We ran GFN1-xTB (tight binding) on willemite-II silicon nitride (-1.2% biaxial strain in the (111) plane) and found that its volume is 10 Å³/atom. Experiment gives unstrained Si3N4 (P63/m) a volume of 10.39 Å³/atom (150 K, diffraction).